Within MACE-MPA-0 (machine-learned potential), Nb₁₂Pt₂AgAl intermetallic in P2/m is found to have a G_VRH of 77.26 GPa, a Hill Young's modulus E_H of 201.4 GPa, a VRH Poisson's ratio of 0.304, a longitudinal wave velocity of the polycrystalline aggregate of 5.334 km s⁻¹, a transverse sound velocity v_t of the polycrystalline aggregate of 2.832 km s⁻¹ and a Θ_D (elastic) of 361.8 K.

Within SevenNet-0 (machine-learned potential), ordered AlP₀.₂₅As₀.₅Sb₀.₂₅ in P3m1 is found to have a second-order elastic constant C44 of 20.53 GPa, a VRH Poisson's ratio of 0.323, an empirically estimated Vickers hardness of 3.966 GPa, a longitudinal wave velocity of the polycrystalline aggregate of 5.350 km s⁻¹, a transverse sound velocity v_t of the polycrystalline aggregate of 2.734 km s⁻¹ and a Θ_D (elastic) of 315.1 K.

cobalt nickel tungsten oxide (CoNi₂WO₆) in R3 (under 2 GPa pressure) was studied in GGA-PBE, where its relative volume variation equals -1.265 %.

CoAl₄ intermetallic in I4/m (+0.8% [001] uniaxial strain) was studied in LDA, where its near-Fermi-level density of states (DOS, window half-width ≈ 0.2 eV) equals 0.475 states/eV per atom.

Within PET-MAD-S 1.6 (machine-learned potential), yttrium scandium indium nitride (YSc₂InN₄) in P2/m (-1% [001] uniaxial strain) is found to have a mean atomic volume of 12.4 Å^3/atom.

Within HSE06, an ultrathin sheet of InSbSeTe₂ (in the BiSbSeTe₂ lattice) is found to have a CBM depth below vacuum of 4.74 eV.

Within GGA-PBE, MnP-type NiSi in Pnma is found to have a unit-cell parameter a of 5.190 Å, a cell parameter along the b axis of 3.351 Å, a unit-cell parameter c of 5.623 Å, a calculated density of 5.896 g/cm^3 and an average nearest-neighbour interatomic distance of 2.288 Å. In the lab, it shows a = 5.18, b = 3.34, c = 5.62 Å (diffraction, on the paper's own axes) and a density of 5.99 g/cm³.

Within SCAN, PdNiSn₂ intermetallic in Pmn2₁ is found to have a near-Fermi-level density of states (DOS, window half-width ≈ 0.2 eV) of 0.253 states/eV per atom.

Within SevenNet-0 (machine-learned potential), cerium yttrium oxide (Ce₂YO₃) in P-3m1 is found to have a G_VRH of 60.62 GPa, a Hill Young's modulus E_H of 162.2 GPa, a second-order elastic constant C11 of 242.5 GPa, a second-order elastic constant C12 of 123.9 GPa, a second-order elastic constant C13 of 136.3 GPa and a second-order elastic constant C33 of 225.3 GPa.

Within LAK, manganese silicon nitride in Pna2₁ ((010) in-plane biaxial strain of -0.5%) is found to have a largest local magnetic moment (spin contribution) of 4.289 μB.

Within PW91, a sheet of MgMnCl4 is found to have an ionisation energy of 6.41 eV.

Within SevenNet-l3i5 (machine-learned potential), ordered Si₀.₂₅Ge₀.₇₅ in P-4m2 ((001) in-plane biaxial strain of +1.2%) is found to have a lowest zone-centre optic mode frequency (negative when imaginary) of 102.2 cm⁻¹.